| Compound | Space group | System | lab value | Method | Result |
|---|---|---|---|---|---|
| titanium chromium phosphide TiCrP | P-62m | at 20 GPa | TiCrP (P-62m) at ambient pressure: a = 6.4, c = 3.29 Å (diffraction) | DFT (r2SCAN) | lattice constant a 6.234 Å; lattice constant c 3.129 Å; density 6.189 g/cm³; mean distance to the nearest neighbour 2.336 Å; shortest distance from P to its first shell of neighbours 2.232 Å; longest distance from P to its first shell of neighbours 2.458 Å |
| tantalum antimonide Ta2Sb | P6_3/mmc | - | - | SCAN | volume 18.6 Å³ per atom |
| ordered Sn0.25Si0.25Ge0.5 | P3m1 | +0.8% biaxial strain in the (0001) plane | - | DFT (PBE) | energy relative to the unstrained cell 1.241 meV/atom; mean in-plane stress, positive in tension 0.980 GPa |
| ordered AlTe0.5Se0.5 | R3m | - | - | DFT (LDA) | lowest optical phonon at the zone centre (negative if imaginary) 55.66 cm⁻¹ |